DFT results

[mBEEF] sodium lithium indium telluride (NaLiIn2Te4) [I-4]: electron effective mass m* = 0.28 m₀
[DFT-r2SCAN] FeOsC8O8 [C2/m]: harmonic mean of the directional hole effective masses = 2.642 m₀
[DFT-r2SCAN] intermetallic NbCu2 [I4/mmm] (remark: without LO-TO splitting): ω_max(Γ) = 226 cm-1
[DFT-PBEsol] ZnCdSn3O8 [Cm] (remark: doubtful): ε(0) = 11.6
[optB88-vdW] NaScAs2O7 [C2] (remark: doubtful: it includes the strain energy of another functional's geometry): enthalpy of formation = -2.11 eV atom⁻¹
[DFT-PBEsol] SrBi2HfO6 [R3]: c33 = 100.6 GPa, c44 = 29.96 GPa, ν_VRH = 0.406, polycrystalline longitudinal elastic wave velocity v_l = 3.705 km s⁻¹, isotropic aggregate V_S = 1.474 km s⁻¹, elastic Debye temperature θ_D = 199.7 K
[DFT-HSE06] intermetallic Ag5Pd [R32], lattice fixed to that of Ag5In: computed electronic band gap = 0.00 eV
[r2SCAN+D3(BJ)] zirconium sulfide (ZrS2) [R-3m], (0001)-plane biaxial strain: -3%: a-axis lattice constant = 3.564 Å, unit-cell edge length c = 18.18 Å, ρ_calc = 3.870 g/cc, average nearest-neighbor distance = 2.540 Å, shortest S nearest-neighbour distance = 2.540 Å, largest S–ligand distance in the first coordination shell = 2.540 Å [measured: unstrained ZrS2 (phase not stated): density = 3.87 g/cm³ (hexagonal)]
[optB88-vdW] NiWO4 [P2/c], -0.75% biaxial strain in the (010) plane (remark: not the ground state): highest spin moment of any atom = 1.558 μ_B [measured: NiWO4 (P2/c): ordered moment = 2.25 μB (for Ni, by neutron diffraction, on a single crystal)]
[DFT-HSE06] lanthanum manganese silicide (LaMn2Si2) [I4/mmm]: density of electronic states g(E) within roughly 0.2 eV on either side of the Fermi level = 0.254 states/eV per atom, spin polarization near E_F = -35.21 %, highest spin moment of any atom = 4.221 μ_B [measured: ordered moment = 2.4 μB (for Mn, 2 K, neutron diffraction)]
[evGW@r2SCAN] Cs4Cu4Te3Se [Cm], -4.5% uniaxial strain along [100], other dimensions held: computed minimum direct band gap = 2.267 eV
[DFT-PBEsol] La2RuCu3 [R-3m]: min. optical phonon freq. at Γ (imag. as negative) = 87.49 cm-1, e-ph resistivity at 300 K (I ∥ ab) = 76.40 μΩ·cm, c-axis ρ_e-ph at 300 K = 104.4 μΩ·cm, total EPC strength λ = 1.300, electronic MFP λ_e (T = 300 K) = 2.227 nm
[DFT-HSE06] ordered Ge0.5Si3.5C [R3m], (0001)-plane biaxial strain: -1%: density of electronic states g(E) within roughly 0.2 eV on either side of the Fermi level = 0.051 states/eV per atom, strain-induced change in total energy = 2.402 meV per atom, ⟨σ_∥⟩ (tension positive) = -2.368 GPa
[PET-MAD-S 1.6 (machine-learned potential)] Mg3Te2S [Cc], (001)-plane biaxial strain: -0.75%: mean atomic volume = 29.2 Å^3/atom
[DFT-r2SCAN] intermetallic Pd2CuSn4 [R-3m]: density of electronic states g(E) within roughly 0.2 eV on either side of the Fermi level = 0.351 states/eV per atom
[DFT-PBEsol] In3Ga [Pm-3m]: direction-averaged Drude plasma frequency = 10.26 eV, direction-averaged ρλ = 7.220 10⁻¹⁶ Ω m²
[SevenNet-l3i5 (machine-learned potential)] MoGeSi [C2/m]: mean atomic volume = 14.5 Å^3/atom
[SCAN] intermetallic Y2ZnAl [P4/mmm] (remark: doubtful: it includes the strain energy of another functional's geometry): relative total energy (Fm-3m phase taken as zero) = -8.44 meV per atom
[DFT-r2SCAN] PbCd3S4 [Cm]: electron effective mass m* = 0.47 m₀
[DFT-r2SCAN] yttrium copper sulfide (Y3CuS6) [P-1]: enthalpy of formation = -1.78 eV atom⁻¹
[DFT (LDA)] Ir4PdPt3 [I4/mmm]: density of electronic states g(E) within roughly 0.2 eV on either side of the Fermi level = 1.387 states/eV per atom
[DFT-HSE06] magnesium cadmium lead nitride (MgCdPb2N4) [I-4]: computed electronic band gap = 0.26 eV
[MACE-MPA-0 (machine-learned potential)] cadmium indium oxide (Cd2In2O5) [R3m]: min. optical phonon freq. at Γ (imag. as negative) = 38.83 cm-1
[DFT-r2SCAN] intermetallic NbW [Cmmm], under 7.5 GPa: density of electronic states g(E) within roughly 0.2 eV on either side of the Fermi level = 0.601 states/eV per atom, ⟨v_F⟩ = 7.728 10⁵ m/s, direction-averaged Drude plasma frequency = 8.319 eV, direction-averaged ρλ = 6.678 10⁻¹⁶ Ω m²